Within PET-MAD-S 1.6 (machine-learned potential), Ni2InSb (No. 31) (-3% uniaxial strain along [010]) is found to have a volume of 16.3 Å³/atom.

Within rev-vdW-DF2, W2Nb2SeTe7 (Pm) is found to have a volume of 25.4 Å³/atom.

Within DFT-PBE, ordered Cd0.25Mg0.75S0.5Se0.5 (No. 156) (at 8 GPa) is found to have a volume of 22.6 Å³/atom.

Within DFT (r2SCAN), Pd2PtNiSi4 (Pm) is found to have a volume of 14.2 Å³/atom.

Zn2HfGeO6 (No. 146) was studied in DFT-PBEsol, where its volume equals 10.5 Å³/atom.

B1 zinc(II) oxide was studied in r²SCAN+D3(BJ), where its volume equals 9.6 Å³/atom. In the lab, ZnO (P63mc) shows a volume of 11.90 Å³/atom (298 K, diffraction).

Within PBE+U, Li2Co3BiO8 (No. 166) is found to have a volume of 10.5 Å³/atom.

BeHfP2 (No. 160) (at 1 GPa) was studied in DFT-PBE, where its volume equals 19.6 Å³/atom.

Ge2InSbTe5 (P3m1) (+0.8% uniaxial strain along [1-100]) was studied in rVV10, where its volume equals 31.6 Å³/atom.

Sr2BiTaO6 (No. 38) (at 3 GPa) was studied in DFT-PBEsol, where its volume equals 15.6 Å³/atom.

Within DFT-PBE, TiCo2PtSi4 (Pm) is found to have a volume of 13.6 Å³/atom.

Hf4Co2C (Fd-3m) was studied in DFT-PBE, where its volume equals 15.8 Å³/atom.

Within rigid-ion Morse (force field), ordered BaZr0.5Ti0.5O3 (No. 123) (+1% biaxial strain in the (110) plane) is found to have a volume of 13.9 Å³/atom.

Within DFT-PBE, HfSi2O6 (No. 21) is found to have a volume of 17.2 Å³/atom.

Fe2MnO5 (Cmcm) was studied in PBE+U, where its volume equals 11.5 Å³/atom.

Cs2SrV4O12 (P4/mmm) was studied in SevenNet-0 (machine-learned potential), where its volume equals 19.6 Å³/atom. In the lab, it shows a volume of 18.40 Å³/atom (diffraction).

Ta2NbN3 (P-6) (-1% biaxial strain in the (10-10) plane) was studied in PET-MAD-S 1.6 (machine-learned potential), where its volume equals 11.3 Å³/atom.

Y3Sc3FeSb2 (Amm2) (-1% uniaxial strain along [010]) was studied in DFT-PBEsol, where its volume equals 23.4 Å³/atom.

Within DFT (r2SCAN), ordered Ti0.5Zr0.5O2 (No. 166) (at 20 GPa) is found to have a volume of 9.5 Å³/atom.

half-Heusler MgLiN was studied in DFT-PBE, where its volume equals 10.5 Å³/atom.

Within DFT (LDA), RuNi (No. 10) is found to have a volume of 11.7 Å³/atom.

Al2PBr (R3m) was studied in PBE+D3(BJ), where its volume equals 25.6 Å³/atom.

Ba3ZrTi2O9 (Cmmm) (-1.5% uniaxial strain along [100]) was studied in DFT-PBE, where its volume equals 13.6 Å³/atom.

Within DFT-PBE, Hf4Zr2CP5 (Cm) is found to have a volume of 17.2 Å³/atom.